Simulation summary

compound  symmetry  case  theory  remark  result  expt.
Cu₄GaY₅  P4/mmm  -2.4% uniaxial deformation along [001]  GGA-PBEsol  -  volume 20.2 Å³ per atom  -
Co₈IrNi  P3m1  -  SevenNet-0 (machine-learned potential)  -  volume 11.5 Å³ per atom  -
Br₅Cs₂NaNbO  I4mm  -  LDA  -  calculated band gap 0.00 eV  -
M-carbon (C)  -  -  PET-OMat-S (machine-learned potential)  -  volume 6.0 Å³ per atom  C (Fd-3m): volume 5.67 Å³/atom (293 K, diffraction)
Al₅As₃InP₃  P3m1  -  r²SCAN  -  bulk modulus 79 GPa  -
Y4CoCuS2  Amm2  -3% biaxial strain in the (001) plane  r²SCAN  -  density of states within about 0.2 eV of the Fermi level 0.647 states/eV per atom; energy relative to the unstrained cell 25.44 meV/atom; mean in-plane stress, positive in tension -6.588 GPa  -
CSe₂  Pa-3  -  MS-PBEl  -  mean electron mass 1.88 electron masses  -
AuInSn  C2/m  -  GGA-PBEsol  -  density of states within about 0.2 eV of the Fermi level 0.437 states/eV per atom  -
Fe₃NiPd₂  Imma  under biaxial strain of +0.8% in the (001) plane  GGA-PBEsol  -  volume 12.5 Å³ per atom  -
V5Ir  Cmmm  at 8 GPa  BEEF-vdW  -  density of states within about 0.2 eV of the Fermi level 0.795 states/eV per atom  -
CoCu₈NiPt₄  P2/m  -  MACE-MPA-0 (machine-learned potential)  -  volume 13.2 Å³ per atom  -
alpha-Ti  P63/mmc  -  optB88-vdW  without LO-TO splitting  top optical phonon 193 cm⁻¹  -
NaO₂Tb  R-3m  -  GGA-PBEsol  -  energy of formation -2.82 eV per atom  -
FeRhTlZr  F-43m  -  GGA-PBEsol  -  bulk modulus 181 GPa  -
Mg4LaAl3  P4/mmm  -2% biaxial strain in the (100) plane  HSE06  -  density of states within about 0.2 eV of the Fermi level 0.305 states/eV per atom; energy relative to the unstrained cell 4.843 meV/atom; mean in-plane stress, positive in tension -1.800 GPa  -
C₄H₅NO₃  P2₁2₁2₁  pressurized to 4 GPa  r²SCANh  -  calculated smallest direct gap 5.381 eV  -
ordered Mg₀.₆Zn₀.₃Hg₀.₁S₀.₂Te₀.₈  Cm  under biaxial strain of -2% in the (100) plane  GGA-PBEsol  -  energy relative to the unstrained cell 5.576 meV/atom; mean in-plane stress, positive in tension -1.543 GPa  -
BeHg₂SeTe₂  Imm2  -  r²SCAN  -  volume 28.5 Å³ per atom  -
B₂GaNP₂  P3m1  fixed GaB₂NAs₂ cell  SOGGA  -  calculated band gap 0.54 eV  -
Co₄PtRh₃  R3m  pressurized to 2.5 GPa  GGA-PBEsol  -  density of states within about 0.2 eV of the Fermi level 1.246 states/eV per atom; spin polarisation near the Fermi level -17.31 %; largest spin moment on one atom 1.797 μB  -
As₄Ba₃Bi  Immm  +1.5% uniaxial deformation along [001]  optB88-vdW  -  energy relative to the unstrained cell 1.052 meV/atom; uniaxial stress, positive in tension 0.674 GPa  -
NbPt₂S₄Te₂  C2/m  fixed VPt₂S₄Te₂ cell  HSE06+D3(BJ)  -  density of states within about 0.2 eV of the Fermi level 0.197 states/eV per atom  -
CrN₂W₂Zr  P4mm  -  PBEsol+DMFT  -  calculated band gap 0.00 eV  -
FeRhPt  I4mm  -  LDA (VWN)  not the ground state  net moment 0.92 μB per atom  -